Simulation summary

[PBEsol] Ga2PAs in P-4m2, in the In2PAs lattice: softest optical mode frequency at q = 0 (negative if unstable) = 88.61 cm-1
[PBE0] lead hafnate in Ima2: theoretical direct band gap = 4.098 eV; vs experiment: PbHfO3 (perovskite, Pbam): band gap 3.4 eV (optical measurement)
[r2SCAN] ScCuSSe in C2/m: unit-cell edge length a = 13.97 angstrom, length of lattice vector b = 3.783 angstrom, cell length c = 6.604 angstrom, ρ_calc = 4.641 g/cm³, mean nearest-neighbour distance = 2.393 angstrom, β (conventional cell) = 115.8 °
[HSE06] Ge3Cl2Br4 in P-3m1, +3.6% isotropic strain within the (0001) plane: theoretical band-gap energy = 2.93 eV
[r2SCAN] CoAgAu5 in R3m, FM spin arrangement: V/N = 16.7 Å^3/atom
[PBEsol] Mg8SeTe7 in Fmm2, -1.5% isotropic strain within the (100) plane: hole effective mass (harmonic mean over directions) = 0.435 m₀, energy relative to the unstrained structure = 2.617 meV atom⁻¹, mean in-plane stress σ∥ (positive = tensile) = -0.843 GPa
[r2SCAN] HgCd5Se3Te3 in Pm: hole effective mass (harmonic mean over directions) = 0.152 m₀
[r2SCAN+rVV10] NbTiS2Se2 in R3m, 3 GPa: unit-cell edge length a = 3.374 angstrom, cell length c = 35.77 angstrom, ρ_calc = 5.126 g/cm³, mean nearest-neighbour distance = 2.482 angstrom, mean Ti-site bond distance (CN = 6) = 2.487 angstrom
[PBEsol] Y6In3O2 in I4/mmm: V/N = 23.8 Å^3/atom
[r2SCAN-L] CoIn in Pm-3m: net magnetization = 0.31 μB/atom
[PBEsol] WMoRu5Ir in P1: V/N = 13.9 Å^3/atom
[optPBE-vdW] Ba4BiO6 in R-3c, (10-10) plane strained biaxially by +2.4%, remaining dimensions unchanged: density of states N(E) averaged over approximately EF ± 0.4 eV = 0.236 states/eV per atom
[PET-MAD-S 1.6+D3(BJ) (machine-learned potential)] TlGaCl6 in C2 (remark: without LO-TO splitting): highest Γ-point phonon frequency = 285 cm-1
[HSE06] Ta3Zr2Fe2 in C2/m: density of states N(E) averaged over approximately EF ± 0.2 eV = 0.561 states/eV per atom
[r2SCAN] Ge3Si4C3 in R3m, +3% uniaxial strain along [11-20]: average transverse strain = -0.521 %
[HSE06] Pb3Cd2S5 in I4/mmm, +0.75% isotropic strain within the (100) plane (remark: doubtful): electron effective mass = 0.27 m₀
[r2SCAN+D3(BJ)] Hf2TiTe6 in C2/m, -2% isotropic strain within the (100) plane: unit-cell edge length a = 18.09 angstrom, length of lattice vector b = 3.820 angstrom, cell length c = 8.111 angstrom, ρ_calc = 7.272 g/cm³, mean nearest-neighbour distance = 2.816 angstrom, d_min(Ti–first shell) = 2.782 angstrom
[r2SCAN] vanadium(III) chloride, free-standing 2D crystal: mean nearest-neighbour distance = 2.384 angstrom, thickness between the outermost atoms = 2.694 angstrom, unit-cell edge length a = 6.046 angstrom, mean V-site bond distance (CN = 6) = 2.384 angstrom
[PET-MAD-S 1.6+D3(BJ) (machine-learned potential)] LaY3Hf4O14 in R-3m, -1% isotropic strain within the (0001) plane: energy relative to the unstrained structure = 3.076 meV atom⁻¹, mean in-plane stress σ∥ (positive = tensile) = -3.797 GPa
[r2SCAN+rVV10] GaBN2 in P-6m2: unit-cell edge length a = 2.926 angstrom, ρ_calc = 3.604 g/cm³, mean nearest-neighbour distance = 1.689 angstrom
[HSE06] cadmium diarsenide in I4122, +1% isotropic strain within the (110) plane: V/N = 25.8 Å^3/atom
[BEEF-vdW] MgVGaO4 in Imma: theoretical band-gap energy = 0.00 eV
[r2SCAN] MgCu3S2Se2 in R3m: density of states N(E) averaged over approximately EF ± 0.2 eV = 0.688 states/eV per atom
[SevenNet-0 (machine-learned potential)] La2Ti2HfZrPt4 in C222 (remark: doubtful: it relaxed to a cell whose proportions differ from the given one's by over 8%): V/N = 22.6 Å^3/atom